{"compound": "ordered Sr1.5Ca2.5InBi", "space_group": "Fmm2", "method": "PBE+SOC", "remark": "doubtful: it includes the strain energy of another functional's geometry", "enthalpy of formation [eV atom⁻¹]": -0.6}
{"compound": "NbMoN2", "space_group": "P63/mmc", "method": "MACE-MPA-0 (machine-learned potential)", "enthalpy of formation [eV atom⁻¹]": -0.7}
{"compound": "MoReS4", "space_group": "Pmma", "method": "PBE+D3(BJ)", "enthalpy of formation [eV atom⁻¹]": -0.7}
{"compound": "Ti5NbC3N3", "space_group": "Cm", "method": "r2SCAN", "enthalpy of formation [eV atom⁻¹]": -1.5}
{"compound": "KPbP", "space_group": "Imma", "method": "r²SCAN+rVV10", "remark": "doubtful: it includes the strain energy of another functional's geometry", "enthalpy of formation [eV atom⁻¹]": -0.1}
{"compound": "CrB-type CaSi", "method": "LDA", "remark": "doubtful: it includes the strain energy of another functional's geometry", "enthalpy of formation [eV atom⁻¹]": -0.6, "experiment": "formation enthalpy -99.21 kJ/mol (powder, 298 K, Knudsen effusion mass spectrometry and microbalance)"}
{"compound": "CaWO4", "space_group": "I41/a", "method": "PBEsol", "remark": "doubtful: it includes the strain energy of another functional's geometry", "enthalpy of formation [eV atom⁻¹]": -2.7, "experiment": "formation enthalpy -392.5 kcal/mol (298 K)"}
{"compound": "Ag2CuSn", "space_group": "P21/m", "method": "SevenNet-0 (machine-learned potential)", "enthalpy of formation [eV atom⁻¹]": 0.0}
{"compound": "MgZnSiO4", "space_group": "Imma", "method": "PBEsol", "enthalpy of formation [eV atom⁻¹]": -2.4}
{"compound": "ordered ScSb3Se0.5S0.5Te5", "system": "freestanding sheet", "method": "PBEsol", "enthalpy of formation [eV atom⁻¹]": -0.3}
{"compound": "LaAlTa2O8", "space_group": "Cm", "method": "PBE", "enthalpy of formation [eV atom⁻¹]": -2.9}
{"compound": "ordered SrHf0.5Ti0.5O3", "space_group": "I4/m", "method": "LDA", "remark": "doubtful: it includes the strain energy of another functional's geometry", "enthalpy of formation [eV atom⁻¹]": -3.6}